| formula | symmetry | system | method | remark | result | observed |
|---|---|---|---|---|---|---|
| monoclinic ordered Sn0.5Ge0.5S0.5Te0.5 | Pm, No. 6 | +1% biaxial strain in the (100) plane | DFT (PBEsol) | - | cell parameter a 4.525 angstrom; b lattice parameter 4.107 angstrom; lattice constant c 5.906 angstrom; D_calc 5.322 g/cm³; mean nearest-neighbor separation 2.674 angstrom; shortest Sn nearest-neighbour distance 2.683 angstrom | - |
| cubic CaCu4In | F-43m, No. 216 | - | DFT (r2SCAN) | - | cell parameter a 7.186 angstrom; D_calc 7.323 g/cm³; mean nearest-neighbor separation 2.677 angstrom | - |
| tetragonal In2PbSn | I-4m2, No. 119 | -2% uniaxial strain along [010] | DFT (r2SCAN) | - | cell parameter a 4.994 angstrom; lattice constant c 8.970 angstrom; D_calc 8.252 g/cm³; mean nearest-neighbor separation 3.356 angstrom; shortest In nearest-neighbour distance 3.356 angstrom; first-shell In bond distance (max.) 3.588 angstrom | - |
| NbCr2C2 | R-3m | -0.75% uniaxial strain along [1-100] | DFT (r2SCAN) | - | cell parameter a 2.955 angstrom; lattice constant c 20.63 angstrom; D_calc 7.020 g/cm³; mean nearest-neighbor separation 2.003 angstrom; shortest Cr nearest-neighbour distance 1.948 angstrom; first-shell Cr bond distance (max.) 1.951 angstrom | - |
| RbK2ReO4 | I-4 | - | DFT (r2SCAN) | - | cell parameter a 6.284 angstrom; lattice constant c 7.837 angstrom; D_calc 4.441 g/cm³; mean nearest-neighbor separation 2.163 angstrom; shortest K nearest-neighbour distance 2.678 angstrom; first-shell K bond distance (max.) 2.702 angstrom | - |
| L12 CrPt3 | - | - | DFT (r2SCAN) | - | cell parameter a 3.896 angstrom; D_calc 17.89 g/cm³; mean nearest-neighbor separation 2.755 angstrom; shortest Pt nearest-neighbour distance 2.755 angstrom; first-shell Pt bond distance (max.) 2.755 angstrom | a = 3.873 Å (diffraction) |
| CsCl-type AlRh | - | - | DFT (r2SCAN) | - | cell parameter a 2.978 angstrom; D_calc 8.168 g/cm³; mean nearest-neighbor separation 2.579 angstrom; shortest Al nearest-neighbour distance 2.579 angstrom; first-shell Al bond distance (max.) 2.579 angstrom | a = 2.98 Å (CsCl type), density 8.1 g/cm³ (X-ray) |
| orthorhombic CuNaSe | Cmcm, No. 63 | at 6 GPa | DFT (r2SCAN) | - | cell parameter a 5.563 angstrom; b lattice parameter 7.153 angstrom; lattice constant c 5.561 angstrom; D_calc 4.968 g/cm³; mean nearest-neighbor separation 2.445 angstrom; shortest Se nearest-neighbour distance 2.260 angstrom | - |
| orthorhombic BaBi2Zn2 | Fmmm, No. 69 | - | DFT (r2SCAN) | - | cell parameter a 7.151 angstrom; b lattice parameter 7.196 angstrom; lattice constant c 11.02 angstrom; D_calc 8.040 g/cm³; mean nearest-neighbor separation 2.910 angstrom; mean interatomic distance between bismuth and its 4 nearest neighbouring atoms 2.964 angstrom | - |
| tetragonal CsLiMnTe2 | I-4m2, No. 119 | - | hybrid DFT (HSE06) | not the ground state | cell parameter a 4.615 angstrom; lattice constant c 15.72 angstrom; D_calc 4.463 g/cm³; mean nearest-neighbor separation 3.040 angstrom; shortest Cs nearest-neighbour distance 4.025 angstrom; first-shell Cs bond distance (max.) 4.025 angstrom | - |
| cubic W | Pm-3n, No. 223 | - | DFT (r2SCAN) | - | cell parameter a 5.053 angstrom; D_calc 18.92 g/cm³; mean nearest-neighbor separation 2.601 angstrom | a = 5.048 Å (A15, 293 K), density 19 g/cm³ (β (A15)) |
| cubic F3InV | Pm-3m, No. 221 | - | hybrid DFT (HSE06) | - | cell parameter a 4.207 angstrom; D_calc 4.966 g/cm³; mean nearest-neighbor separation 2.278 angstrom | - |
| A15 Nb3Sn | Pm-3n | +1% uniaxial strain along [111] | DFT (r2SCAN) | - | cell parameter a 5.308 angstrom; D_calc 8.828 g/cm³; mean nearest-neighbor separation 2.732 angstrom; shortest Nb nearest-neighbour distance 2.654 angstrom; first-shell Nb bond distance (max.) 3.285 angstrom; average transverse strain -0.398 % | unstrained Nb3Sn (A15, Pm-3n): a = 5.293 Å (cubic phase); unstrained Nb3Sn (Cr3Si type, Pm-3n): density 8.95 g/cm³ |
| monoclinic Cd2PbSeSnTe3 | Pm, No. 6 | - | hybrid DFT (HSE06) | - | cell parameter a 7.692 angstrom; b lattice parameter 4.435 angstrom; lattice constant c 8.452 angstrom; D_calc 6.108 g/cm³; mean nearest-neighbor separation 2.831 angstrom; β angle of the conventional unit cell 107.3 degrees | - |
| Cd5HgSe6 | P31m | - | DFT (r2SCAN) | - | cell parameter a 7.525 angstrom; lattice constant c 7.092 angstrom; D_calc 5.904 g/cm³; mean nearest-neighbor separation 2.657 angstrom | - |
| orthorhombic ordered In0.75Al0.25P0.5As0.5 | Pmm2, No. 25 | - | DFT (r2SCAN) | - | cell parameter a 4.160 angstrom; b lattice parameter 4.173 angstrom; lattice constant c 11.80 angstrom; D_calc 4.729 g/cm³; mean nearest-neighbor separation 2.528 angstrom | - |
| orthorhombic AgBaGe3 | Fmm2, No. 42 | - | DFT (r2SCAN) | doubtful: the k-mesh, or the interpolation on it, may be too coarse | cell parameter a 6.586 angstrom; b lattice parameter 6.630 angstrom | - |
| α-cristobalite O2Si | - | +1% uniaxial strain along [001] | hybrid DFT (HSE06) | - | cell parameter a 5.072 angstrom; lattice constant c 7.154 angstrom; D_calc 2.169 g/cm³; mean nearest-neighbor separation 1.609 angstrom; shortest O nearest-neighbour distance 1.609 angstrom; first-shell O bond distance (max.) 1.609 angstrom | unstrained O2Si (cristobalite, P41212): density 2.26 g/cm³ (X-ray density, phase in fly ash sintered at 1200 C, X-ray diffraction); unstrained O2Si (α cristobalite, P41212): a = 4.97, c = 6.92 Å |
| rhombohedral Ta4Ti | R-3m, No. 166 | - | DFT (PBEsol) | - | cell parameter a 4.623 angstrom; lattice constant c 14.10 angstrom; D_calc 14.73 g/cm³; mean nearest-neighbor separation 2.792 angstrom | - |
| trigonal ordered Mg0.5Hg0.5S0.25Se0.75 | P3m1, No. 156 | - | hybrid DFT (HSE06) | - | cell parameter a 4.256 angstrom; lattice constant c 13.78 angstrom; D_calc 5.523 g/cm³; mean nearest-neighbor separation 2.567 angstrom; shortest S nearest-neighbour distance 2.458 angstrom; first-shell S bond distance (max.) 2.584 angstrom | - |
| wurtzite CdSe | - | +1.5% uniaxial strain along [11-20] | DFT (r2SCAN) | - | cell parameter a 4.332 angstrom; lattice constant c 7.053 angstrom; D_calc 5.484 g/cm³; mean nearest-neighbor separation 2.656 angstrom; shortest Se nearest-neighbour distance 2.656 angstrom; first-shell Se bond distance (max.) 2.662 angstrom | unstrained CdSe (P63mc): a = 6.05 Å; unstrained CdSe (hexagonal 6mm, P63mc): density 5684 kg/m³, or 5.684 g/cm³ |
| orthorhombic ordered Ga0.625Al0.375Sb0.5As0.5 | Amm2, No. 38 | -3% uniaxial strain along [100] | DFT (r2SCAN) | - | cell parameter a 4.056 angstrom; b lattice parameter 16.73 angstrom; lattice constant c 11.98 angstrom; D_calc 4.967 g/cm³; mean nearest-neighbor separation 2.510 angstrom; shortest Sb nearest-neighbour distance 2.596 angstrom | - |
| tetragonal In3SbSe2 | I4/mmm, No. 139 | - | DFT (PBEsol) | - | cell parameter a 4.183 angstrom; lattice constant c 17.45 angstrom; D_calc 6.790 g/cm³; mean nearest-neighbor separation 2.839 angstrom; shortest In nearest-neighbour distance 2.780 angstrom; first-shell In bond distance (max.) 2.980 angstrom | - |
| monoclinic As2BaGeO8 | C2/m, No. 12 | -1% biaxial strain in the (001) plane | hybrid DFT (HSE06) | - | cell parameter a 8.101 angstrom; b lattice parameter 5.263 angstrom; lattice constant c 7.885 angstrom; D_calc 4.834 g/cm³; ε⊥ (normal to the (001) plane) 0.532 % | - |
| orthorhombic ordered Mg0.4Cd0.6Se0.4Te0.6 | Imm2, No. 44 | at 4 GPa | DFT (r2SCAN) | - | cell parameter a 4.393 angstrom; b lattice parameter 4.390 angstrom; lattice constant c 30.55 angstrom; D_calc 5.223 g/cm³; mean nearest-neighbor separation 2.641 angstrom; shortest Mg nearest-neighbour distance 2.535 angstrom | - |
| monoclinic ordered ScAl0.5In0.5O3 | P21/c, No. 14 | - | DFT (r2SCAN) | - | cell parameter a 5.079 angstrom; b lattice parameter 5.389 angstrom; lattice constant c 9.173 angstrom; D_calc 5.155 g/cm³; mean nearest-neighbor separation 1.958 angstrom; β angle of the conventional unit cell 122.8 degrees | - |
| tetragonal FeTi4 | I4/m, No. 87 | at 3 GPa | DFT (r2SCAN) | - | cell parameter a 7.095 angstrom; lattice constant c 2.981 angstrom; D_calc 5.475 g/cm³; mean nearest-neighbor separation 2.537 angstrom; shortest Ti nearest-neighbour distance 2.537 angstrom; first-shell Ti bond distance (max.) 2.981 angstrom | - |
| triclinic ordered Si0.5Ge0.5O2 | P1, No. 1 | - | DFT (r2SCAN) | - | cell parameter a 4.901 angstrom; b lattice parameter 7.393 angstrom; lattice constant c 7.434 angstrom; D_calc 3.509 g/cm³; mean nearest-neighbor separation 1.652 angstrom; shortest Ge nearest-neighbour distance 1.729 angstrom | - |
| tetragonal AgFPbSe | P4/nmm, No. 129 | -0.5% biaxial strain in the (001) plane | DFT (r2SCAN) | - | cell parameter a 4.107 angstrom; lattice constant c 9.589 angstrom; D_calc 8.482 g/cm³; mean nearest-neighbor separation 2.663 angstrom; shortest F nearest-neighbour distance 2.542 angstrom; first-shell F bond distance (max.) 2.542 angstrom | - |
| trigonal CdMgO3Zn | P-3m1, No. 164 | - | DFT (r2SCAN) | - | cell parameter a 3.096 angstrom; lattice constant c 15.40 angstrom; D_calc 6.497 g/cm³; mean nearest-neighbor separation 2.166 angstrom | - |
| monoclinic Ba2In3Mg | Cm, No. 8 | -1.5% biaxial strain in the (001) plane | DFT (r2SCAN) | - | cell parameter a 12.11 angstrom; b lattice parameter 5.157 angstrom; lattice constant c 8.607 angstrom; D_calc 5.499 g/cm³; mean nearest-neighbor separation 3.184 angstrom; shortest Ba nearest-neighbour distance 3.521 angstrom | - |
| trigonal ordered Hf0.5Ti1.5SiC3 | P3m1, No. 156 | +1.5% biaxial strain in the (0001) plane | DFT (r2SCAN) | - | cell parameter a 3.335 angstrom; lattice constant c 16.01 angstrom; D_calc 4.849 g/cm³; mean nearest-neighbor separation 1.982 angstrom; shortest Hf nearest-neighbour distance 2.103 angstrom; first-shell Hf bond distance (max.) 2.206 angstrom | - |